DFT results

With HSE06 hybrid DFT, we obtain for the (110) surface of HgZn2S3 (space group Cmc21) (7.6 Å film) a calculated band gap of 2.82 eV. Calculations on tetragonal Ni<sub>4</sub>Cu (110) (space group I4/m, #87) (7.8 Å slab) with HSE06 hybrid DFT yield a calculated band gap of 0.00 eV. Calculations on tetragonal MnCo<sub>4</sub>Al<sub>5</sub> (space group P4/mmm, #123) with PBEsol+DMFT yield a calculated band gap of 0.00 eV. With r2SCAN meta-GGA, we obtain for VRhSb (space group F-43m) a calculated band gap of 0.00 eV. Calculations on the (100) surface of Cs2AuH5 (space group I4mm) (6.2 Å film) with HSEsol yield a calculated band gap of 2.63 eV. With HSE06 hybrid DFT, we obtain for tetragonal Li<sub>2</sub>ZnCdAs<sub>2</sub> (space group P-4m2, #115) a calculated band gap of 1.03 eV. With PBEsol+D3(BJ), we obtain for the (11-20) surface of BaPbF6 (space group R-3) (11.1 Å film) a calculated band gap of 3.06 eV. Calculations on monoclinic Ca<sub>4</sub>Mg<sub>2</sub>CoRh<sub>3</sub> (space group C2, #5) with HSE06 hybrid DFT yield a calculated band gap of 0.00 eV. Calculations on Pd3PtNi6 (space group Pm) with DFT (PBEsol) yield a calculated band gap of 0.00 eV. With HSE06 hybrid DFT, we obtain for tetragonal MgLa<sub>6</sub>Sn (space group P4/mmm, #123) a calculated band gap of 0.00 eV. Calculations on hexagonal Mg<sub>3</sub>RuRh<sub>2</sub>Sn<sub>3</sub> (space group P-62m, #189) with HISS yield a calculated band gap of 0.00 eV. With HSE06 hybrid DFT, we obtain for tetragonal Sc<sub>4</sub>Pd<sub>5</sub>Ag (110) (space group P4/mmm, #123) (4.7 Å slab) a calculated band gap of 0.00 eV. Calculations on tetragonal Cu<sub>2</sub>GaAsSe<sub>4</sub> (100) (space group I-42m, #121) (5.7 Å slab) with HSE06 hybrid DFT yield a calculated band gap of 0.53 eV. With r2SCAN+rVV10, we obtain for a sheet of trigonal Mn<sub>2</sub>Ga<sub>2</sub>Se<sub>5</sub> (space group P-3m1, #164) (1 ML) (remark: not the ground state) a calculated band gap of 0.00 eV. Calculations on trigonal Cd<sub>2</sub>HgSSe<sub>2</sub> (11-20) (space group P3m1, #156) (6.4 Å slab) with HISS yield a calculated band gap of 2.41 eV. With HSE06 hybrid DFT, we obtain for tetragonal Fe<sub>5</sub>Co<sub>3</sub>Pt<sub>2</sub> (101) (space group P4/mmm, #123) (10.8 Å slab) a calculated band gap of 0.00 eV. Calculations on orthorhombic Ti<sub>6</sub>RuCu<sub>5</sub> (010) (space group Cmm2, #35) (19.6 Å slab) with DFT (PBEsol) yield a calculated band gap of 0.00 eV. Calculations on orthorhombic LaYIrGa (010) (space group Amm2, #38) (6.2 Å slab) with HISS yield a calculated band gap of 0.00 eV. With DFT (PBEsol), we obtain for the (11-20) surface of Ba2ZnAl (space group R3m) (6.7 Å film) a calculated band gap of 0.00 eV. With HSEsol, we obtain for rhombohedral PdNiCu<sub>2</sub> (11-20) (space group R-3m, #166) (3.9 Å slab) a calculated band gap of 0.00 eV. With HISS+SOC, we obtain for tetragonal LaVO<sub>4</sub> (001) (space group I4<sub>1</sub>/a, #88) (11.9 Å slab) a calculated band gap of 5.35 eV. When bulk LaVO4 (monoclinic monazite, P21/c) is measured, the band gap is 3.5 eV (powder). With PBEsol+D3, we obtain for orthorhombic Cd<sub>2</sub>ZnSe<sub>3</sub> (110) (space group Cmc2<sub>1</sub>, #36) (12.3 Å slab) a calculated band gap of 1.36 eV. In the lab, bulk Cd2ZnSe3 (alloy, P63mc) shows a band gap of 1.99 eV (295 K, photoluminescence). Calculations on rhombohedral BaZnAl<sub>2</sub> (11-20) (space group R-3m, #166) (6.5 Å slab) with HSE06 hybrid DFT yield a calculated band gap of 0.00 eV. With DFT (PBEsol), we obtain for In6Bi2SbSe3 (space group C2/m) a calculated band gap of 0.00 eV.